Simulation summary

Compound; Symmetry; Case; Method; Remark; Result; measured
KNa2SbSeS3; Cm, No. 8; -; r2SCAN; -; calculated smallest direct gap 2.325 eV; -
Fe2Al3; P-3m1, No. 164; -; PBEsol+SOC; not the ground state; "density of states within about 0.2 eV of the Fermi level 0.761 states/eV per atom; largest spin moment on one atom 1.830 μB; largest orbital moment on one atom, in size 0.073 μB"; -
CoPtF6; R-3, No. 148; under 3 GPa pressure; PBEsol; -; volume 11.6 Å³/atom; CoPtF6 (R-3) at ambient pressure: volume 12.46 Å³/atom (diffraction)
CsInBr2; R-3m; -; PBEsol; -; bulk modulus 17 GPa; -
GaAlN2; P3m1; -; TASK; -; calculated smallest direct gap 4.157 eV; -
AcLu3O4Se2; Cm, No. 8; -; PBEsol; -; mean electron effective mass 0.44 m_e; -
Mg2SeTe; R3m, No. 160; -2.4% biaxial strain parallel to (0001); HSE06; -; calculated band gap 2.50 eV; -
Cs4Ag2TaNbSe8; F222, No. 22; -; PET-MAD-S 1.6 (machine-learned potential); -; volume 35.7 Å³/atom; -
Ti2Pt2Ni2InAl; P-4m2, No. 115; +1% strain along [001], no Poisson relaxation; r2SCAN; -; lowest optical phonon at the zone centre (negative if imaginary) 64.66 cm⁻¹; -
Rh5Ni; P4/mmm, No. 123; -; r2SCAN; -; "lattice constant a 2.678 Å; lattice constant c 11.04 Å; density 12.01 g/cm³; mean distance to the nearest neighbour 2.617 Å; mean distance from Ni to its 12 nearest neighbours 2.596 Å"; -
SrRuP; P4/nmm, No. 129; (001) biaxial strain, ε_∥ = -2.4%, ε_⊥ = 0; r2SCAN; -; "mean distance to the nearest neighbour 2.595 Å; shortest distance from P to its first shell of neighbours 2.309 Å; longest distance from P to its first shell of neighbours 2.309 Å"; -
SnSi3; P-4m2, No. 115; under 1 GPa pressure; r2SCAN; -; volume 23.1 Å³/atom; -